DFT results

crystal; space group; system; theory; remark; result; measured
TiNb12Sn3; Pmmm, no. 47; -; r²SCAN; -; heat of formation -0.2 eV per atom; -
Zr4C3N; R-3m, no. 166; (01-18) surface plane; r²SCAN; -; E_vac − EF 3.3 eV; -
CsCuSe; Pmma, no. 51; -; HSEsol; -; net magnetization 0.0 μ_B/atom; -
Te5O4F22; I41/a; -; HSE06; -; calculated min. direct gap 5.42 eV; -
WPt; P4/mmm, no. 123; (101) surface plane; r²SCAN; -; surface energy γ 2.4 J m⁻²; -
Ga2Al4O9; P-3c1; -; HSE06; -; cell volume per atom 9 Å³ per atom; -
Ti2TaSi2; P4/mbm, no. 127; -; r²SCAN; -; cell volume per atom 15 Å³ per atom; -
Zr4CuSi; P4/mcc, no. 124; (102) surface plane; r²SCAN; -; E_vac − EF 3.5 eV; -
PtTe; P4_2/m, no. 84; (111) surface plane; r2SCAN+rVV10; -; E_vac − EF 4.8 eV; -
BaSrBi3; Pnna, no. 52; -; r2SCAN+rVV10; -; cell volume per atom 37 Å³ per atom; -
Sm2Cd3Sn3; Pmmm; (112) surface; RPBE; relaxed again to a volume 8% larger than its try's; "RPBE-calculated hydrogen adsorption energy ΔE_H* -0.14 eV; energy of adsorption of OH (GGA-RPBE) -1.00 eV; ΔE(*H) − ΔE(*OH) (GGA-RPBE) 0.87 eV"; -
Cd3Te2Se; Cc, no. 9; -; the study of doping limits (r2SCAN+rVV10, against HSE06's band edges); -; "n-type doping limit below the conduction band minimum -0.50 eV; p-type Fermi-level pinning energy above the valence-band maximum -0.19 eV"; -
BaNdCuTe3; Cmcm; -; r²SCAN; -; "density 6.12 g cm⁻³; decomposition energy (negative if stable) -32 meV atom⁻¹"; -
CaPo; Fm-3m, no. 225; -; the study of doping limits (r2SCAN, against HSE06's band edges); -; "n-type doping limit below the conduction band minimum -0.82 eV; p-type Fermi-level pinning energy above the valence-band maximum -0.54 eV"; -
LaGe; Pnma; -; r²SCAN; -; cell volume per atom 27 Å³ per atom; LaGe (Cmcm): volume 26.46 Å³/atom (diffraction)
MoSeS; P-3m1, no. 164; -; the study of doping limits (r2SCAN+rVV10, against HSE06's band edges); -; p-type Fermi-level pinning energy above the valence-band maximum -0.99 eV; -
CoPt3O6; Cmmm, no. 65; -; r2SCAN+U+rVV10; -; "maximum local magnetic moment 2.65 μ_B; Js 0.00 T; energetic preference for ferromagnetism over the lowest-lying alternative ordering -4 meV per magnetic atom"; -
Mg2CdTe3; Cc; -; HSE06; -; "calculated min. direct gap 2.71 eV; calculated band-gap energy (incl. SOC) 2.42 eV"; -
Ag2CdGeTe4; I-4, no. 82; -; a fit to the RPA's screening (on r2SCAN's bands); -; range-separation parameter μ 1.13 Å⁻¹; -
BiScO4; P2/c, no. 13; neutral O vacancy, μ_O at the O-rich limit; r²SCAN; -; E_f 1.4 eV; -
Bi7FeSb24Se48; Cm, no. 8; -; r2SCAN+rVV10; -; cell volume per atom 28 Å³ per atom; -
NiAs-type ScTe; -; neutral Sc vacancy, μ_Sc at the Sc-rich limit; r2SCAN+rVV10; -; E_f 0.5 eV; -
Cd4Ta2O9; P-3c1, no. 165; (10-12) surface plane; HSE06, as a correction to r2SCAN; -; "ionisation potential at the HSE06 level 7.30 eV; EA (HSE06) 3.42 eV"; -
Ca2Al3Si; R-3m, no. 166; -; r²SCAN; -; cell volume per atom 20 Å³ per atom; -
LiRh2Sb; Fm-3m, no. 225; -; r2SCAN+rVV10; -; "rigidity modulus 62 GPa; Young's modulus 166 GPa"; -
Heusler Ni2ZrAl; -; (331) surface plane, spin-unpolarized; r²SCAN; -; E_vac − EF 3.6 eV; -
Pd7B3; P6_3mc, no. 186; (10-12) surface plane; RPBE; -; surface energy γ 1.2 J m⁻²; -
Bi2MnTe4; R-3m; -; rev-vdW-DF2; -; heat of formation -0.2 eV per atom; -
Fe3O2(O2)3; R-3m; -; r2SCAN+U; -; "maximum local magnetic moment 3.86 μ_B; Js 0.00 T; absolute value of the spin polarization at EF 0.00 %; energetic preference for ferromagnetism over the lowest-lying alternative ordering -168 meV per magnetic atom"; -
CaGeO3 perovskite; Pnma, no. 62; interstitial P; the study of a defect in DD-RSH-CAM (with r2SCAN's lattice and size correction); -; "EC − ED (DD-RSH-CAM) 0.25 eV; acceptor charge transition level (CTL) of the defect above EV in DD-RSH-CAM 4.91 eV; DD-RSH-CAM energy separation between the deepest defect level and the nearer of the VBM and CBM 2.32 eV"; -
orthorhombic Pt3Si; -; -; r²SCAN; -; calculated band-gap energy 0.0 eV; -
SrSnO3; P63/mmc; no spin; r²SCAN; -; cell volume per atom 15 Å³ per atom; SrSnO3 (Pnma): volume 13.07 Å³/atom (diffraction)